Simulation summary

Q: What does MACE-MPA-0 (machine-learned potential) give for SrNbPO2 (space group P4/mmm)?
A: The K_0 is 117 GPa.

In the lab, BaMoO4 (scheelite, I41/a) shows a bulk modulus of 56 GPa (high-pressure synchrotron powder X-ray diffraction).
Q: What does DFT (PBEsol) give for BaMoO4 (space group I4_1/amd)?
A: The K_0 is 57 GPa.

Task: estimate the PET-OMat-S (machine-learned potential) result for Fe2Rh3Pt2Ni (space group Amm2).
Answer: K_0 142 GPa

Q: What does HSE06 hybrid DFT give for NbW4 (space group I4/m)?
A: The K_0 is 298 GPa.

Task: estimate the optB88-vdW result for ZrPdAuIn (space group F-43m).
Answer: K_0 138 GPa

Q: What does r2SCAN meta-GGA give for Y2Sn3Si2 (space group C2/m)?
A: The K_0 is 62 GPa.

Task: estimate the MACE-MPA-0 (machine-learned potential) result for Sc2FeAlC (space group P4/mmm).
Answer: K_0 107 GPa

Q: What does r2SCAN+D3(BJ) give for C24H15NF6O8S8 (space group P-1) (remark: doubtful: the cell isn't fully relaxed)?
A: The K_0 is 27 GPa.

Q: What does MACE-MPA-0 (machine-learned potential) give for KSnTa2O6 (space group Fm-3m)?
A: The K_0 is 172 GPa.

Task: estimate the optB88-vdW result for TaRuFeTl (space group F-43m).
Answer: K_0 206 GPa

Q: What does r2SCAN meta-GGA give for TiV5Cr2 (space group I4/mmm)?
A: The K_0 is 196 GPa.

Q: What does MACE-MPA-0+D3(BJ) (machine-learned potential) give for Cd2Hg2STe3 (space group P3m1)?
A: The K_0 is 41 GPa.

Task: estimate the PET-OMat-S (machine-learned potential) result for SnNi3S4 (space group P-43m).
Answer: K_0 41 GPa

Q: What does PET-MAD-S 1.6+D3(BJ) (machine-learned potential) give for H3CdSCl3 (space group Pm)?
A: The K_0 is 36 GPa.

Task: estimate the SevenNet-l3i5 (machine-learned potential) result for Pb7S5Se2 (space group R-3m).
Answer: K_0 51 GPa

Task: estimate the DFT (PBEsol) result for SrPdBi2O6 (space group R3) (remark: doubtful: the cell is unstable against strain in DFT).
Answer: K_0 105 GPa